Calculated properties

trigonal Cd3 Mg1 Se6 Zn2 (#156), biaxially strained by +2.4% in the (11$\bar{2}$0) plane
functional: PBEsol+D3
calculated direct band gap: 0.496 eV

Rb3TeO3F3 (R3), on the lattice of Cs3TeO3F3
functional: MS0
calculated direct band gap: 2.953 eV

α-cristobalite gallium orthophosphate
functional: DFT-LDA
calculated direct band gap: 4.746 eV
expt.: GaPO4 (P3121): band gap 7.1 eV

rhombohedral magnesium hexafluorotitanate (MgTiF$_6$) (#148)
functional: HSE06 hybrid DFT
remark: doubtful
calculated direct band gap: 6.937 eV